KNaAl2Te4 (I422), -3% uniaxial strain along [001] by PBEsol → lattice constant a 8.374 angstrom, unit cell dimension c 6.638 angstrom, crystal density 4.470 g/cc, mean NN distance 2.806 angstrom, shortest bond length from Te to its first coordination sphere 2.636 angstrom, first-shell Te bond distance (max.) 2.636 angstrom
ordered W$_{0.5}$Mo$_{0.5}$SeTe (P3m1, no. 156) by rev-vdW-DF2 → lattice constant a 3.418 angstrom, unit cell dimension c 13.60 angstrom, crystal density 8.364 g/cc, mean NN distance 2.613 angstrom
Cd$_{5}$MgS$_{5}$Se (P3m1, no. 156), at 0.5 GPa by r2SCAN → lattice constant a 4.157 angstrom, unit cell dimension c 20.29 angstrom, crystal density 4.516 g/cc, mean NN distance 2.533 angstrom, average of the 4 shortest interatomic distances from the Mg site 2.512 angstrom
Co$_{3}$Cu$_{3}$Sn$_{2}$ (Amm2, no. 38), -4.5% biaxial strain in the (001) plane by PBEsol → lattice constant a 4.035 angstrom, length of lattice vector b 5.099 angstrom, unit cell dimension c 9.725 angstrom, crystal density 10.04 g/cc, mean NN distance 2.488 angstrom, shortest bond length from Sn to its first coordination sphere 2.552 angstrom
Mg (Fm-3m) by PBEsol → lattice constant a 4.491 angstrom, crystal density 1.782 g/cc, mean NN distance 3.176 angstrom; vs experimental value: Mg (HCP, P63/mmc): density 1.74 g/cm³ (298 K)
Cu6Hg3As4S12 (R3), +3% uniaxial strain along [0001] by PBEsol → lattice constant a 13.52 angstrom, unit cell dimension c 9.526 angstrom, crystal density 5.507 g/cc, mean NN distance 2.308 angstrom, shortest bond length from Hg to its first coordination sphere 2.535 angstrom, first-shell Hg bond distance (max.) 2.568 angstrom; vs experimental value: unstrained Cu6Hg3As4S12 (R3): a = 13.73, c = 9.329 Å (diffraction); unstrained Cu6Hg3As4S12 (aktashite, R3): density 5.5 g/cm³ (experimental density)
PtPd$_{3}$Si$_{4}$ (Pm, no. 6), +3.6% biaxial strain in the (010) plane by r2SCAN → lattice constant a 5.780 angstrom, length of lattice vector b 3.335 angstrom, unit cell dimension c 6.295 angstrom, crystal density 8.575 g/cc, mean NN distance 2.461 angstrom, shortest bond length from Si to its first coordination sphere 2.447 angstrom
MgCu$_{2}$O$_{4}$ (I4$_{1}$/a, no. 88), at 1.5 GPa by PBE → lattice constant a 5.420 angstrom, unit cell dimension c 9.398 angstrom, crystal density 5.183 g/cc, mean NN distance 1.892 angstrom, shortest bond length from Mg to its first coordination sphere 2.195 angstrom, first-shell Mg bond distance (max.) 2.352 angstrom
WReSeTe3 (P3m1) by PBE+D3(BJ) → lattice constant a 3.417 angstrom, unit cell dimension c 13.48 angstrom, crystal density 10.14 g/cc, mean NN distance 2.655 angstrom
Si$_{5}$CGe$_{4}$ (R3m, no. 160), +2% biaxial strain in the (0001) plane by PBEsol → lattice constant a 3.840 angstrom, unit cell dimension c 46.03 angstrom, crystal density 3.754 g/cc, mean NN distance 2.266 angstrom, shortest bond length from Ge to its first coordination sphere 2.366 angstrom, first-shell Ge bond distance (max.) 2.394 angstrom
Lu (P6$_{3}$/mmc, no. 194) by PBEsol → lattice constant a 3.446 angstrom, unit cell dimension c 5.355 angstrom, crystal density 10.55 g/cc, mean NN distance 3.336 angstrom; vs experimental value: a = 3.505 Å (hcp), density 9.843 g/cm³
Ni8GeSi7 (Cm), -1.5% biaxial strain in the (001) plane by PBEsol → lattice constant a 10.96 angstrom, length of lattice vector b 6.586 angstrom, unit cell dimension c 5.225 angstrom, crystal density 6.508 g/cc, mean NN distance 2.268 angstrom, shortest bond length from Ni to its first coordination sphere 2.248 angstrom